{"formula": "BaNi5Ga3", "sg": "Pmma", "xc": "r2SCAN meta-GGA", "cell volume per atom [Å^3/atom]": 16.0}
{"formula": "LiBa8Cu3(AsO4)7(SO4)", "sg": "P1", "xc": "r²SCAN+U", "cell volume per atom [Å^3/atom]": 17.2}
{"formula": "Ta2V2WMo2As2", "sg": "I4/mmm", "xc": "r²SCAN+rVV10", "cell volume per atom [Å^3/atom]": 15.7}
{"formula": "Lu3Bi5O12", "sg": "I-43m", "xc": "r2SCAN meta-GGA", "cell volume per atom [Å^3/atom]": 16.1}
{"formula": "hexagonal dinickel phosphide", "xc": "r2SCAN meta-GGA", "cell volume per atom [Å^3/atom]": 10.9, "experiment": "volume = 11.17 Å³/atom (diffraction)"}
{"formula": "Zn4PS2Cl", "sg": "I-42m", "xc": "HSE06 hybrid DFT", "cell volume per atom [Å^3/atom]": 21.1}
{"formula": "Al2Ge2O7", "sg": "C2/c", "xc": "r2SCAN meta-GGA", "cell volume per atom [Å^3/atom]": 11.2, "experiment": "volume = 11.39 Å³/atom (diffraction)"}
{"formula": "KDyO2", "sg": "R-3m", "xc": "HSE06 hybrid DFT", "cell volume per atom [Å^3/atom]": 16.1}
{"formula": "Sc27GeN24", "sg": "P3m1", "xc": "r2SCAN meta-GGA", "cell volume per atom [Å^3/atom]": 12.2}
{"formula": "pyrite-type magnesium ditelluride", "sg": "Pa-3", "xc": "r²SCAN+rVV10", "cell volume per atom [Å^3/atom]": 29.2, "experiment": "volume = 28.89 Å³/atom (diffraction)"}
{"formula": "MgRe2N4", "sg": "P-3m1", "xc": "r2SCAN meta-GGA", "cell volume per atom [Å^3/atom]": 10.4}
{"formula": "PuOTe", "sg": "P4/nmm", "xc": "r2SCAN meta-GGA", "cell volume per atom [Å^3/atom]": 20.4}
{"formula": "NaAgBeGeO4", "sg": "Pc", "xc": "HSE06 hybrid DFT", "cell volume per atom [Å^3/atom]": 11.8}
{"formula": "skutterudite BaRu4Sb12", "xc": "r2SCAN meta-GGA", "cell volume per atom [Å^3/atom]": 24.3}
{"formula": "KAlTaO3F3", "sg": "Ima2", "xc": "r2SCAN meta-GGA", "cell volume per atom [Å^3/atom]": 14.3}
{"formula": "Na20Ag3CuGe8Se28", "sg": "P2", "xc": "HSEsol", "cell volume per atom [Å^3/atom]": 25.0}